Computed values

rock-salt NaBr / HSE06@PBE / computed band-gap energy: 5.3 eV; vs experiment: band gap = 7.1 eV
CaSnO₃ (calcium tin oxide) (R3̄), at 3 gigapascals / PET-MAD-S 1.6 (machine-learned potential) / cell volume per atom: 13 Å3/atom; vs experiment: CaSnO3 (R-3) at ambient pressure: volume = 13.29 Å³/atom (diffraction)
ordered Ga₁.₅In₀.₅O₃ (Cm) / GGA-PBE / density ρ: 5.904 g/cc / mean nearest-neighbour distance: 1.933 angstrom / a-axis lattice constant: 12.55 angstrom / lattice parameter b: 3.164 angstrom / unit-cell edge length c: 6.148 angstrom / β (conventional cell): 104.6 °
ordered AlSe₀.₂₅S₀.₇₅ (P3m1), in the unit cell of Ga₄SeS₃ / r²SCAN / computed band-gap energy: 1.4 eV
AlPO₄ (I4̄), uniaxial strain ∥ [110]: -1.2% / HSE06@PBE / computed band-gap energy: 7.6 eV; vs experiment: unstrained AlPO4 (phase not stated): optical gap = 8.1 eV
Zr₃Si₃N₈ (Pm) / WC / cell volume per atom: 14 Å3/atom
K₄TiSe₄ (potassium titanium selenide) (P4̄3m) / HSE06 / computed direct band gap: 3.249 eV
PbSi₃C₄ (Cm), in the unit cell of SnSi₃C₄ / GGA-PBE / computed band-gap energy: 1.7 eV
ordered Zn₀.₅Cd₀.₅Al₂O₄ (F4̄3m) / MACE-MPA-0 (machine-learned potential) / cell volume per atom: 10 Å3/atom
ordered Ge₀.₅Si₀.₅O₂ (P2/c), ε_biax = +2% in the (001) plane, all other strains zero / HSE06@PBE / computed band-gap energy: 4.2 eV
T-La2CuO4 (I4/mmm), +2% biaxial strain in the (001) plane / GGA-PBE / a-axis lattice constant: 3.896 angstrom / unit-cell edge length c: 12.95 angstrom / density ρ: 6.846 g/cc / mean nearest-neighbour distance: 2.137 angstrom / minimum distance from Cu to its nearest neighbors: 1.948 angstrom / d_max from Cu to its first coordination shell: 1.948 angstrom; vs experiment: unstrained La2CuO4 (Cmce): density = 7.03 g/cm³ (single crystal, annealed in N2); unstrained La2CuO4 (K2NiF4 type, I4/mmm): a = 3.77, c = 13.25 Å
ordered Hg₀.₂₅Zn₀.₇₅Te (Cm) / HSE06@PBE / computed direct band gap: 1.494 eV
Sr2HfZrO6 (I4/m), on the lattice of Sr2HfTiO6 / GGA-PBEsol / mean nearest-neighbour distance: 2.115 angstrom / average distance from the Zr site to its 6 nearest neighbors: 2.040 angstrom
CoAg (P-6m2), -3.6% uniaxial strain along [1-100] / GGA-PBEsol / near-Fermi-level density of states (DOS, window half-width ≈ 0.2 eV): 1.169 states/eV per atom / mean magnitude of the group velocity on the Fermi surface: 2.936 10⁵ m/s / spin polarization ratio near the Fermi energy: -75.29 % / maximum local spin moment: 1.766 μB / energy relative to the unstrained structure: 9.419 meV per atom / uniaxial stress (tension positive): -5.303 GPa
MgIn₂O₄ (magnesium indium oxide) (I4/mmm) / r²SCAN / near-Fermi-level density of states (DOS, window half-width ≈ 0.2 eV): 0.056 states/eV per atom
intermetallic Mn₂FeNi (P4/mmm), uniaxial strain ∥ [110]: -2.25% / r²SCAN / computed band-gap energy: 0.0 eV